DFT results

When Ge₄SSeTe₂ (space group #6) is calculated with rVV10, the calculated minimum direct band gap is 0.710 eV. We ran GGA-PBE on MgSe (space group P63mc) and found that its electron band mass is 0.19 m_e. When MgMnSeTe (space group Pm) is calculated with HSE, the max. atomic spin moment m_s is 4.446 μ_B. We ran DFT-LDA on Al₂Se₂Te (space group #166) and found that its density of states within about 0.2 eV of the Fermi energy is 0.183 states/eV per atom. We ran PBE+U on YMnGe₂O₇ (space group #67) and found that its max. atomic spin moment m_s is 3.850 μ_B. When Ni3Pd (space group P-6m2) is calculated with GGA-PBE, the c-axis Drude plasma frequency is 5.641 eV, the directionally averaged resistivity–mean free path product is 5.263 10⁻¹⁶ Ω m², the bulk resistivity × MFP, basal plane is 5.167 10⁻¹⁶ Ω m² and the ρ × λ parallel to the c axis is 5.466 10⁻¹⁶ Ω m². When TaRuCN (space group #174) is calculated with vdW-DF2, the density of states within about 0.4 eV of the Fermi energy is 0.594 states/eV per atom. When Ba₂YAg₃O₆ (space group #123) is calculated with SevenNet-l3i5 (machine-learned potential), the average volume per atom is 18 Å^3/atom. We ran revPBE on LiMnNbO4 (space group Imma) (remark: not the ground state; doubtful) and found that its average volume per atom is 13 Å^3/atom. When Mo₂CoNiP₂ (space group #189) (under +3% shear between [0001] and [11̄00]) is calculated with GGA-PBE, the average distance from each atom to its closest neighbor is 2.280 Å, the shortest center-to-vertex distance in the Co coordination polyhedron is 2.191 Å and the longest Co bond length in the first coordination shell is 2.855 Å. We ran revPBE on Sc₃InN₄ (space group #12) (biaxial ε_∥ = -1%, (001) plane) and found that its direction-averaged hole mass m_h (harmonic mean) is 0.593 m_e. When tetragonal Sr₂MgWO₆ (biaxial ε_∥ = +2%, (001) plane) is calculated with PET-OMat-S (machine-learned potential), the average volume per atom is 13 Å^3/atom. We ran PET-OMAD-S+D3(BJ) (machine-learned potential) on KLiZrS₃ (space group #63) and found that its lowest Γ-point phonon frequency excluding acoustic modes (imaginary reported as negative) is 62.38 cm-1. We ran rev-vdW-DF2 on MoRu3 (space group P-6m2) (-1.5% uniaxial strain along [11-20]) and found that its density of states within about 0.2 eV of the Fermi energy is 0.957 states/eV per atom and its average Fermi velocity is 4.781 10⁵ m/s. We ran GGA-PBEsol on δ′-NbN (space group P63/mmc) and found that its density of states within about 0.2 eV of the Fermi energy is 0.292 states/eV per atom, its average Fermi velocity is 4.569 10⁵ m/s, its arithmetic mean of the Voigt and Reuss shear moduli is 191.7 GPa, its polycrystalline Young's modulus (Hill) is 482.3 GPa, its elastic constant C11 is 495.4 GPa and its elastic constant C12 is 278.1 GPa. Experiment gives NbN (hexagonal epsilon, P63/mmc) a shear modulus of 201 GPa (ceramic, 300 K, ultrasonic measurements). Experiment gives NbN (hexagonal) a Young's modulus of 480 GPa. We ran MACE-MPA-0+D3(BJ) (machine-learned potential) on B6P5N (space group P31m) and found that its average volume per atom is 11 Å^3/atom. We ran DFT-LDA on MgS (space group #186) (biaxial ε_∥ = -1.5%, (0001) plane) and found that its calculated minimum direct band gap is 3.077 eV. We ran DFT-LDA on WMo₃Se₈ (space group #187) (biaxial ε_∥ = +0.5%, (0001) plane) and found that its calculated minimum direct band gap is 1.379 eV. When a free-standing 2D crystal of Ta₂GeO₂ is calculated with WC, the WF is 5.1 eV. When monoclinic Li₂SO₄ (-0.75% strain applied along the [010] axis) is calculated with GGA-PBEsol, the average volume per atom is 12 Å^3/atom. In experiments on unstrained Li2SO4 (P21/c), the volume is 11.70 Å³/atom (diffraction). When PtAgRu₄ (space group #123) is calculated with GGA-PBE, the total magnetic moment per atom is 0.5 μB per atom. When SnPbSe₂ (space group #166) (biaxial ε_∥ = -3.6%, (101̄0) plane) is calculated with r²SCAN, the lowest Γ-point phonon frequency excluding acoustic modes (imaginary reported as negative) is -44.57 cm-1. We ran GGA-PBEsol on BaSrTi₂O₆ (space group #123) (in the unit cell of BaCaTi₂O₆) and found that its bulk modulus K is 198 GPa. When In₂ScAlAs₄ (space group #156) is calculated with GGA-PBE, the electron band mass is 0.08 m_e. When Ruddlesden-Popper Sr₂SnO₄ (space group #139) is calculated with rigid-ion Morse (force field), the average volume per atom is 15 Å^3/atom. When PbSiCS (space group #160) (P = 2 GPa) is calculated with r²SCAN (remark: doubtful), the direction-averaged hole mass m_h (harmonic mean) is 0.800 m_e. When δ3-MoN is calculated with PET-OMAD-S (machine-learned potential) (remark: doubtful: it includes the strain energy of another functional's geometry), the enthalpy of formation is -0.6 eV/atom. In the lab, MoN (phase not stated) shows a formation enthalpy of -17 kcal/mol. When LiZnP (space group F-43m) (-1% biaxial strain in the (001) plane) is calculated with HSE06@PBE, the calculated energy gap is 1.9 eV. As measured, unstrained LiZnP (F-43m) has a band gap of 2.12 eV (95 K). When CdZn₄S₄Se (space group #160) is calculated with Stillinger-Weber (force field), the bulk modulus K is 81 GPa. When In₃PAs₂ (space group #119) (biaxial ε_∥ = -1.5%, (001) plane) is calculated with GGA-PBEsol (remark: without LO-TO splitting), the highest phonon wavenumber at q = 0 (without LO–TO splitting) is 304 cm-1. When ScMnNi4In2 (space group R-3m) (+1.5% biaxial strain in the (0001) plane, other dimensions held) is calculated with GGA-PBE, the average distance from each atom to its closest neighbor is 2.620 Å, the shortest center-to-vertex distance in the Ni coordination polyhedron is 2.586 Å and the longest Ni bond length in the first coordination shell is 3.224 Å. We ran GGA-PBEsol on ZrO₂ (space group #137) and found that its arithmetic mean of the Voigt and Reuss shear moduli is 76.92 GPa, its polycrystalline Young's modulus (Hill) is 203.4 GPa, its elastic constant C11 is 372.6 GPa, its elastic constant C12 is 223.3 GPa and its elastic constant C13 is 65.42 GPa. Experiment gives it a Young's modulus of 200 GPa (tetragonal (Y-TZP), ceramic, yttria-stabilised). Experiment gives ZrO2 (monoclinic, P21/c) a shear modulus of 97 GPa (polycrystal, extrapolated to zero porosity).